{"compound": "monoclinic RbTlIn2Cl4", "space_group": "P2/m, #10", "method": "r2SCAN", "remark": "without LO-TO splitting", "highest optical phonon frequency at Γ [1/cm]": 148}
{"compound": "tetragonal Pd2PtSn", "space_group": "P4/mmm, #123", "system": "-3% biaxial strain in the (001) plane", "method": "HSE06", "average band velocity magnitude at E_F [10⁵ m/s]": 3.005, "E(ε) − E(0) [meV/atom]": 26.65, "mean in-plane normal stress in the tension-positive convention [GPa]": -9.287}
{"compound": "zinc-blende BP", "space_group": "F-43m, #216", "system": "-2.4% uniaxial strain along [001], other dimensions held", "method": "r2SCAN+rVV10", "calculated min. direct gap [eV]": 3.421, "measured": "BP (F-43m): smallest direct gap 4.25 eV (film, photo- and electroreflectance)"}
{"compound": "tetragonal BeLiVO4", "space_group": "I-4, #82", "system": "+2.25% biaxial strain in the (100) plane", "method": "r2SCAN", "remark": "without LO-TO splitting", "highest optical phonon frequency at Γ [1/cm]": 884}
{"compound": "monoclinic ordered AlSb0.4As0.6", "space_group": "Cm, #8", "method": "r2SCAN", "electron effective mass m* [m0]": 0.34}
{"compound": "Sc2PbSnO6", "space_group": "R-3", "method": "r2SCAN", "lowest zone-center optical phonon frequency (negative if imaginary) [1/cm]": 51.69, "κ_L (⊥ c, 300 K) [W/mK]": 3.358}
{"compound": "tetragonal ordered Ge0.25Si0.75", "space_group": "P-4m2, #115", "system": "at 2 GPa", "method": "LDA", "calculated min. direct gap [eV]": 0.464}
{"compound": "triclinic Cd2Mg3ZnTe6", "space_group": "P1, #1", "method": "PBEsol+D3", "harmonic average of the effective mass of holes over crystal directions [m0]": 0.290, "alloy formation enthalpy from the Cc parent compounds CdZn2Te3 and CdMg2Te3 [meV/atom]": 4.300}
{"compound": "tetragonal BaP2", "space_group": "I41/amd, #141", "method": "PET-MAD-S 1.6 (machine-learned potential)", "lowest zone-center optical phonon frequency (negative if imaginary) [1/cm]": 65.15}
{"compound": "Cu2InGaSe4", "space_group": "I-4", "system": "+1% uniaxial strain along [110]", "method": "PBEsol", "volume per atom [Å3/atom]": 22.8}
{"compound": "trigonal Cu2In3", "space_group": "P-3m1, #164", "method": "N12", "ΔH_f [eV per atom]": 0.06}
{"compound": "B5N4P", "space_group": "I-4", "method": "HSE06+BSE", "BSE refractive index at 589 nm": 2.401}
{"compound": "tetragonal TiPt2Ni", "space_group": "P4/mmm, #123", "system": "on the lattice of ZrPt2Ni", "method": "r2SCAN", "remark": "without LO-TO splitting", "highest optical phonon frequency at Γ [1/cm]": 163}
{"compound": "tetragonal LaMn2AlGaB", "space_group": "P4mm, #99", "method": "r2SCAN", "remark": "doubtful", "elastic stiffness constant C44 [GPa]": 75.43, "Poisson's ratio (Hill)": 0.200, "polycrystalline longitudinal sound velocity [km/s]": 5.608, "polycrystalline shear wave velocity [km/s]": 3.433, "Debye temperature Θ_D from the average sound velocity [K]": 440.9}
{"compound": "tetragonal TaZr3CN3", "space_group": "P4mm, #99", "method": "PET-OMat-S (machine-learned potential)", "incompressibility [GPa]": 249}
{"compound": "rhombohedral ZrV2C2", "space_group": "R-3m, #166", "method": "r2SCAN", "density ρ [g/cc]": 6.103, "avg. NN distance r_NN [Å]": 2.089, "unit cell dimension a [Å]": 3.064, "cell length c [Å]": 21.80, "mean bond length between the Zr site and its 6 nearest neighbours [Å]": 2.328}